Simulation summary

* ordered Si0.5Sn0.5 in R3m, Sb_Sn (site 4 of 5), 20% Sb doping: DFT (PBEsol) a-axis lattice constant 4.191 Å, lattice parameter c 53.38 Å, ⟨dNN⟩ (dopant site, 4-fold coordination) 2.849 Å, volume change per atom 0.922 %
* GeSiO4 in P-421m, (001) surface, 11.2 Å film: HSE06@PBE theoretical band gap 2.89 eV
* HgZnSeTe in R3m, (11-20) face, 8.8 Å thick: PBE+D4 ionization potential 5.13 eV
* HfTaNbC3 in Imm2, neutral v_C (site 2 of 3), relative to the pure elements, supercell of 30 atoms: DFT (PBEsol) formation energy 0.77 eV
* TiNbN2 in P-6m2, (11-20) face, 7.3 Å thick: DFT (PBEsol) surface energy σ 2.87 J m-2
* HfZrTiN3 in P3m1, neutral v_Zr, supercell size: 24 atoms: r2SCAN meta-GGA electronic density of states near the Fermi level (within about 0.4 eV) 0.308 states/eV per atom
* TiMo, (010) slab, around 9 Å thick, {110} surface in the parent cubic setting, substitutional Nb on the outermost Ti sites: DFT-LDA electronic density of states near the Fermi level (within about 0.2 eV) 0.964 states/eV per atom
* Sc2SeTe2 in R-3m: optB86b-vdW theoretical band gap 0.00 eV
* Al3N2P in P3m1, neutral v_N (site 1 of 4), supercell size: 36 atoms: r2SCAN meta-GGA electronic density of states near the Fermi level (within about 0.4 eV) 0.124 states/eV per atom
* TlAlBr4 in C2/m, free-standing 2D crystal, number of layers: 2: vdW-DF-cx ionization potential 6.46 eV
* Mg4P2Se in P4/mmm, neutral Mg vacancy (next to 2 P and 2 Se), 28-atom cell, from the pure elements: PET-OMAD-S (machine-learned potential) formation energy 1.93 eV
* In in I4/mmm: DFT (PBE) V/N 27.5 Å3/atom [experiment: volume = 26.14 Å³/atom (diffraction)]
* silicon nitride, (0001) slab, thickness ~7 Å, Sb replacing the outermost N atoms: HSE06@PBE conduction band minimum below the vacuum level 3.41 eV
* Fe6Co5Ni in Cmmm: r2SCAN meta-GGA electronic density of states near the Fermi level (within about 0.4 eV) 0.617 states/eV per atom, spin polarization P close to the Fermi level -56.78 %, maximum local spin moment 3.096 Bohr magnetons
* PbGeSi in Cm: rSCAN electronic density of states near the Fermi level (within about 0.4 eV) 0.089 states/eV per atom
* HfMoCN in P3m1, (11-20) face, 7.4 Å thick: DFT (PBEsol) mean nearest-neighbor separation 2.094 Å, film thickness t from the outermost nuclear positions 6.072 Å, closest atom–atom distance 1.981 Å
* NbNiAl2 in I-4m2, (100) face, 5.7 Å thick: DFT (PBE) mean nearest-neighbor separation 2.610 Å, film thickness t from the outermost nuclear positions 3.974 Å, closest atom–atom distance 2.567 Å
* Ca2SbBr in P-6m2: HSE06@PBE theoretical lowest direct bandgap 2.158 eV
* orthorhombic tungsten diphosphide, (010) face, 11.2 Å thick: PET-MAD-S 1.6 (machine-learned potential) surface energy σ 1.37 J m-2
* ordered Ge0.75Si0.25 in P-4m2: DFT (PBEsol) theoretical largest Eg near the Fermi energy 0.222 eV, theoretical E_gap (HOMO-LUMO) 0.222 eV
* α-cristobalite SiO2 in P41212, Sb substituting for Si, 25% Sb: DFT-LDA theoretical largest Eg near the Fermi energy 3.454 eV, theoretical E_gap (HOMO-LUMO) 0.261 eV [experiment: undoped SiO2 (phase not stated): band gap = 9.0 eV (indirect)]
* w-BN in P63mc, neutral H interstitial, 36-atom cell: DFT (PBEsol) maximum atomic displacement in the host lattice 0.399 Å
* Ba2FeNbO6 in P4/mmm, neutral O vacancy (next to 2 Nb), 30-atom cell: r2SCAN meta-GGA (remark: not the ground state) electronic density of states near the Fermi level (within about 0.4 eV) 0.203 states/eV per atom, spin polarization P close to the Fermi level -43.97 %, net magnetic moment of the simulation cell (spin only) 12.56 Bohr magnetons, maximum local spin moment 3.497 Bohr magnetons
* beta-tin nitride, C_N (site 2 of 2), 1 in every 16 substituted: DFT (PBEsol) net magnetic moment of the simulation cell (spin only) 1 Bohr magnetons, maximum local spin moment 0.371 Bohr magnetons
* SnSi5 in P3m1: revPBE (remark: doubtful: it includes the strain energy of another functional's geometry) formation energy from the elements 0.13 eV/atom
* Li4AlTaO6 in Amm2, (010) face, 5.2 Å thick: DFT (PBEsol) surface energy σ 0.53 J m-2
* IrPt2Ni5Si8 in Pm, neutral Pt-on-Ni antisite (site 2 of 5), 32-atom cell, from the pure elements: DFT (PBEsol) formation energy -0.27 eV
* CoS2 in Pa-3, Cl substituting for S, 1 in 16: MACE-MPA-0 (machine-learned potential) substitutional energy 0.18 eV
* ordered Al0.5In0.5N in R3m, (11-20) face, 8.2 Å thick: CHGNet 0.3.0 (machine-learned potential) surface energy σ 0.83 J m-2
* GaSbP6 in R3m, (11-20) face, 10.9 Å thick: DFT (PBEsol) electronic density of states near the Fermi level (within about 0.2 eV) 0.185 states/eV per atom
* HfTiSiGe in Pmmm: revPBE electronic density of states near the Fermi level (within about 0.4 eV) 0.596 states/eV per atom
* gold(I) bromide in Fddd, S_Br, +2% equibiaxial strain parallel to (110), S doping level 6.25%: DFT (PBE) a-axis lattice constant 9.254 Å, b 10.14 Å, lattice parameter c 10.92 Å, ⟨dNN⟩ (dopant site, 2-fold coordination) 2.240 Å, volume change per atom -1.179 %